Calculated properties

Pd4Ag2ZnHg in P4/mmm by DFT (LDA) -> theoretical electronic band gap 0.0 eV
CdPb4Se5 in I4/mmm, under biaxial strain of +2% in the (110) plane by DD-PBE0 -> theoretical electronic band gap 0.7 eV
LaBr3 in Cmcm by rev-vdW-DF2 -> theoretical electronic band gap 2.7 eV; vs experiment: LaBr3 (P63/m): optical gap = 5.4 eV (10 K, synchrotron luminescence excitation spectra)
Zn2STe in I-42d by hybrid DFT (HSE06) -> theoretical electronic band gap 2.4 eV; vs experiment: ZnS0.5Te0.5 (alloy): band gap = 2.36 eV
AlB2 in P6/mmm by hybrid DFT (HSE06) -> theoretical electronic band gap 0.0 eV
TiIrO3 in R3c by hybrid DFT (HSE06) -> theoretical electronic band gap 0.0 eV
PbSnO2 in Pmmn by sX-LDA -> theoretical electronic band gap 0.3 eV
MgMnCoPt in P-42m, under biaxial strain of +2% in the (100) plane, other dimensions fixed by hybrid DFT (HSE06) -> theoretical electronic band gap 0.0 eV
Sc6Zn6SnPb2 in C2/m, at 6 GPa by DFT (LDA) -> theoretical electronic band gap 0.0 eV
AgC6F5 in Cmcm, shear strain of +2.25% between the [001] and [100] directions by DFT (LDA) -> theoretical electronic band gap 2.9 eV
C6H3F3 in C2/c, under 6 GPa by r2SCAN+D4 -> theoretical electronic band gap 4.4 eV
Pt3Al4 in R-3m by hybrid DFT (HSE06) -> theoretical electronic band gap 0.0 eV